Experimentally, unstrained PbTe (rock salt, Fm-3m) has a band gap of 0.19 eV (4 K, earlier experiment). When B1 PbTe (-1% biaxial strain parallel to (001)) is calculated with TASK, the calculated band gap is 1.50 eV.
We ran DFT (LDA) on ordered InP0.25Sb0.75 in Pmm2, orthorhombic and found that its Debye temperature (elastic) is 219.2 K.
We ran GW (G0W0 from PBE) on CuAgTa2O6 in R32 and found that its calculated band gap is 1.52 eV.
When MgHfSi2O7 in C2, monoclinic (-1.2% biaxial strain parallel to (010)) is calculated with PET-MAD-S 1.6 (machine-learned potential), the mean atomic volume is 11.3 A^3/atom.
When Sn3Ge3N8 in R-3m is calculated with MACE-MPA-0 (machine-learned potential), the mean atomic volume is 11.8 A^3/atom.
In the lab, In0.25Ga0.75N (alloy, P63mc) shows a band gap of 2.55 eV (film, 105 nm, 295 K, optical transmission). When ordered In0.25Ga0.75N in P-6m2, hexagonal is calculated with HSE06@PBE, the calculated lowest direct band-gap energy E_dir is 1.705 eV.
We ran DFT-PBEsol on TiSiC2 in Cm, monoclinic and found that its mean atomic volume is 11.6 A^3/atom.
We ran DFT-HSE06 on an isolated sheet of Bi4Sb2Te9 (in-plane strain: +1%, biaxial) and found that its calculated band gap is 1.10 eV.
When CaMgNH in I41md, tetragonal (-1.5% biaxial strain parallel to (100)) is calculated with PBE+D3(BJ), the mean atomic volume is 12.7 A^3/atom.
When LiAuSn in P63/mmc is calculated with DFT-r2SCAN (remark: doubtful: it includes the strain energy of another functional's geometry), the ΔH_f is -0.44 eV per atom.
We ran LAK on CuO in P42/mmc, tetragonal (-1.2% axial strain in the [001] direction) and found that its electronic density of states near the Fermi level (within about 0.2 eV) is 0.533 states/eV per atom, its ⟨v_F⟩ is 3.059 10⁵ m/s, its strain energy is 1.378 meV/atom and its uniaxial tensile stress (negative in compression) is -3.130 GPa.
We ran DFT-PBEsol on RuCoSi4 in R-3m (at 16 GPa) and found that its a is 3.683 Å, its lattice parameter c is 38.81 Å, its mass density is 5.951 g/cm3 and its mean nearest-neighbor separation is 2.275 Å.